First-principles data

Compound & Space group & Case & experiment & Theory & Remark & Result \\
\hline
Al2 As2 Mg1 & R-3m & - & - & r2SCAN+rVV10 & - & volume 21.2 Å³ per atom \\
Al1 H6 La1 & R-3m & - & - & r2SCAN+rVV10 & - & volume 9.6 Å³ per atom \\
Al1 Ba2 Ge2 Zn1 & P3m1 & - & - & anisotropic Eliashberg theory in PBEsol & - & superconducting temperature by anisotropic Eliashberg theory 4.9 K \\
Al1 Ge1 Re1 & P4/nmm & - & - & r2SCAN+rVV10 & - & density 11.11 g/cm³; cohesive energy 5.45 eV/atom \\
Na2BaAg2Se3 & P-4m2 & - & - & HSE06 & - & calculated least direct gap 1.60 eV \\
As1 Ba1 H1 Mg1 & P3m1 & - & - & DD-r2SCANH with spin-orbit coupling & - & excess of the least direct gap over the band gap by DD-r2SCANH 0.43 eV \\
Bi1 F6 O1 Ta1 & Cmme & - & - & r2SCAN & - & density 6.21 g/cm³; energy above competing phases 68 meV/atom; cohesive energy 5.03 eV/atom \\
Na2Ta2O5 & P42/mmc & - & - & r2SCAN & - & density 6.66 g/cm³; energy above competing phases 158 meV/atom; cohesive energy 6.13 eV/atom; states at Fermi level 0.25 per eV per atom \\
Ge1 I2 Sb2 & R-3m & - & - & r2SCAN+rVV10 & - & magnetic moment 0.00 μB per atom \\
Ca1 Na1 O10 Si1 Ti2 V1 & P21 & - & - & r2SCAN & - & formation energy -3.06 eV per atom \\
Ge1 Sn1 Y1 & Cmcm & element: Sn & - & PBEsol, harmonic & - & root-mean-square displacement of Sn along one axis at 298 K by PBEsol 0.091 Å \\
Br2 O2 Sr2 Zn1 & I4/mmm & - & - & r2SCAN+rVV10 & or more & hole mass in the heaviest direction 50 mₑ \\
Al1 As1 Bi1 K3 & Pmc21 & - & - & r2SCAN & - & volume 31.3 Å³ per atom \\
Cl1 O3 Rb1 U1 & C2/m & - & Cl1 O3 Rb1 U1 (P21/m): volume 20.88 Å³/atom (296 K, diffraction) & r2SCAN & - & volume 22.1 Å³ per atom \\
Br1 Nb1 Se1 & R3m & - & - & r2SCAN+D4 & - & density 5.81 g/cm³; energy above competing phases 5 meV/atom \\
Mg1 O6 Pb2 Re1 & Fm-3m & - & - & r2SCAN & - & volume 12.6 Å³ per atom \\
Cu1 O1 Tl1 & I-4m2 & - & - & r2SCAN, averaged at 300 K & - & mean hole mass 1.951 mₑ \\
1T-titanium(IV) selenide & - & - & - & r2SCAN & - & share of sunlight that a flat surface absorbs 57 %; plasmonic quality −ε1/ε2 at 633 nm 0.20; reflectance at 633 nm 50 %; transmittance of daylight through a film 10 nm thick 54 % \\
F3 H2 N1 Zn2 & Cm & - & - & r2SCAN+rVV10 & - & hydrostatic piezoelectric coefficient 13.2 pC/N; largest piezoelectric shear coefficient 48.8 pC/N; largest coupling of a shear thickness vibration 23.8 % \\
LiAgY2S4 & R-3m & - & - & r2SCAN & - & density 4.16 g/cm³; energy above competing phases 21 meV/atom; cohesive energy 4.89 eV/atom \\
Ir1 Li1 Sc1 Sn1 & F-43m & - & - & PBEsol & - & logarithmic mean energy of the phonons that couple 16.3 meV; London penetration depth without defects 55 nm; coherence length without defects 1647 nm; product of λ and the phonons' mean square energy 179 meV² \\
Hf2N2S & Immm & - & - & HSE06 & - & calculated least direct gap 3.20 eV \\
Ag2HgSnTe4 & I-42m & - & - & r2SCAN with spin-orbit coupling & - & band gap by r2SCAN with spin-orbit coupling 0.00 eV \\
PtSiS & Pbca & - & - & G0W0 from r2SCAN & - & excess of the least direct gap over the band gap by G0W0 from r2SCAN 0.16 eV \\